Crystal & Space group & Case & Functional & Volume per atom [Å^3/atom] & expt. \\
\hline
triclinic Al3AuO6 & P-1 & at p = 4 GPa & r2SCAN & 9.9 & - \\
triclinic C18H14O2S2 & P-1 & at p = 2 GPa & r2SCAN+D3(BJ)-ATM & 9.2 & C18H14O2S2 (P-1) at ambient pressure: volume = 10.94 Å³/atom (293 K, diffraction) \\